First-principles data

NaCl-type CaSe(001) slab, 11.8 Å thick layer by HSE06@PBE => valence band maximum below the vacuum level 5.36 eV
As4Mo5(110) slab (I4/m, #87), 20.3 Å thick layer by r2SCAN meta-GGA => vacuum work function 4.19 eV
MoS2Se2W (Cm, #8), freestanding sheet, 3L by PBE+D3(BJ) (remark: doubtful) => valence band maximum below the vacuum level 5.05 eV
AgRu(11-20) slab (P-6m2, #187), 4.0 Å thick layer by r2SCAN meta-GGA => N(E) within ~0.2 eV of E_F 1.564 states/eV per atom
TaTi2W3(11-20) slab (P3m1, #156), 9.0 Å thick layer by PET-OMAD-S (machine-learned potential) => E_surf 2.69 J/m^2
GaIn2S4 (P3m1, #156), freestanding sheet, 2L by PBEsol+D3(BJ) (remark: doubtful) => vacuum work function 4.18 eV
F2Pb (Immm, #71), oxygen substituting for fluorine, biaxial ε_∥ = +1.6% on (110), 6.25% O by HSE06@PBE => calculated largest eigenvalue gap in the neighborhood of the Fermi level 3.396 eV, calculated E_LUMO − E_HOMO 0.781 eV, net spin magnetic moment per cell 1 μB, largest atomic spin magnetic moment 0.291 μB [experiment: undoped F2Pb (cubic, Fm-3m): band gap = 5.0 eV]
HfTi3 (P4/mmm), (110) surface, 8.5 Å film by DFT-LDA => vacuum work function 3.51 eV
K2PdCl4 (P4/mmm), neutral Pd vacancy, 28-atom cell, from the pure elements by WC (remark: doubtful: it includes the strain energy of another functional's geometry) => formation energy 3.46 eV
Al3As4In(010) slab (Cm, #8), 4.1 Å thick layer by DFT (PBE) => valence band maximum below the vacuum level 5.40 eV
MoNb3Ta2 (P-3m1, #164) by DFT (PBEsol) => N(E) within ~0.4 eV of E_F 1.073 states/eV per atom, mixing energy relative to TaNb and NbMo in the Pm-3m structure 5.667 meV per atom
CuAu-ordered AgInSe2 (P-4m2, #115) by DFT (PBEsol) => single-crystal elastic constant C44 20.15 GPa, ν_H 0.380, v_L (polycrystal) 3.558 km/s, polycrystalline shear wave velocity 1.566 km/s, Debye temperature Θ_D from the average sound velocity 174.9 K [experiment: AgInSe2 (I-42d): transverse speed of sound = 1.51 km/s (by ultrasonic resonance interference, on a polycrystal); AgInSe2 (chalcopyrite, I-42d): Debye temperature = 138 K (single crystal); AgInSe2 (tetragonal chalcopyrite, I-42d): longitudinal speed of sound = 3.296 km/s (ceramic, ultrasonic resonance interference)]
Ga2In2SSe3 (P3m1, #156), lead substituting for gallium (next to 1 In and 3 Se), biaxially strained by +1% in the ordered crystal's own (0001) plane, 1 out of 8 by PBE+D3(BJ) => substitution energy 1.34 eV
K4P2Zn (R-3m, #166), neutral potassium vacancy defect (10-fold site), biaxially strained by +1% in the (0001) plane, cell of 28 atoms by DFT (PBEsol) => calculated largest eigenvalue gap in the neighborhood of the Fermi level 0.948 eV, calculated E_LUMO − E_HOMO 0.000 eV
Mg6SbAs3 (Cm) by DFT (PBE) => bulk modulus B 40 GPa
InN3ScY (P3m1, #156), neutral scandium-on-indium antisite, vs. pure elements, 24 atoms/cell by DFT-LDA => formation energy -4.26 eV
FeLiP(100) slab (P4/nmm, #129), 9.2 Å thick layer by DFT (PBE) (remark: doubtful) => N(E) within ~0.2 eV of E_F 0.667 states/eV per atom
CHf3N2 (P-3m1, #164), oxygen substituting for carbon, site fraction 1/4 by DFT (PBE) => substitution energy -2.61 eV
Sc2InGaO6 (R3), neutral Sc vacancy (site 1 of 2), 40-atom cell by HSE06 hybrid DFT => calculated largest eigenvalue gap in the neighborhood of the Fermi level 2.760 eV, calculated E_LUMO − E_HOMO 1.490 eV, net spin magnetic moment per cell 3 μB, largest atomic spin magnetic moment 0.726 μB
CoNi2Si6(100) slab (Immm, #71), 5.7 Å thick layer by DFT-LDA => E_surf 1.89 J/m^2
rock-salt VC (Fm-3m), (001) surface, 4.1 Å film by r2SCAN meta-GGA => mean NN distance 1.993 angstrom, film thickness (nucleus to nucleus) 2.122 angstrom, shortest interatomic distance 1.993 angstrom
AuIn2Sb3(010) slab (Imm2, #44), 20.9 Å thick layer by DFT (PBEsol) => mean NN distance 2.715 angstrom, film thickness (nucleus to nucleus) 19.21 angstrom, shortest interatomic distance 2.630 angstrom
BiSbTe3 (C2/m, #12), freestanding sheet, 2L by optB86b-vdW => calculated E_g 0.44 eV
AuCu3 (P-6m2, #187), neutral gold-on-copper antisite (next to 12 Cu), 36-atom simulation cell by DFT (PBEsol) => mean radial displacement of the defect's first coordination shell (positive outward) 0.063 angstrom, largest displacement magnitude among host-lattice atoms 0.088 angstrom
SiZrO4 (I-4m2), Ta substituting for Zr, under -3.6% of biaxial strain in the (001) plane (on the ordered crystal's own axes), 1 in 5 by vdW-DF-C09 => net spin magnetic moment per cell 1 μB, largest atomic spin magnetic moment 0.421 μB
SnGe (P3m1), P substituting for Ge (site 1 of 3), 1 in 12 by r2SCAN meta-GGA => lattice parameter along the a axis 4.349 angstrom, c 10.65 angstrom, mean dopant–neighbour distance over the 4 closest atoms 2.645 angstrom, relative change in volume per atom 0.199 %
GeSiTi, film, in (010) orientation,, about 8 Å thick, orientation given in the ordered crystal's axes, with tantalum in place of the outermost germanium by DFT-LDA => vacuum work function 4.09 eV
GeNi2Si(010) slab (Pmc21, #26), 5.7 Å thick layer by DFT (PBEsol) => N(E) within ~0.2 eV of E_F 0.627 states/eV per atom
GeN8Si5 (Pm, #6), antimony substituting for silicon (site 5 of 5), x_Sb = 10% by optB88-vdW => calculated largest eigenvalue gap in the neighborhood of the Fermi level 1.863 eV, calculated E_LUMO − E_HOMO 0.000 eV
Al2Ru (Fm-3m) by DFT-LDA => lattice parameter along the a axis 5.768 angstrom, ρ_calc 5.365 g/cc, mean NN distance 2.498 angstrom, shortest interatomic distance 2.498 angstrom [experiment: Al2Ru (Fddd): density = 6.206 g/cm³ (X-ray)]
O5Ta2 (Pmmn, #59) by HSE06@PBE => calculated E_g 4.00 eV [experiment: O5Ta2 (phase not stated): band gap = 4.2 eV (300 K)]
NaCl-type AsIn by DFT (PBE) => N(E) within ~0.2 eV of E_F 0.610 states/eV per atom, mean magnitude of the group velocity on the Fermi surface 7.872 10⁵ m/s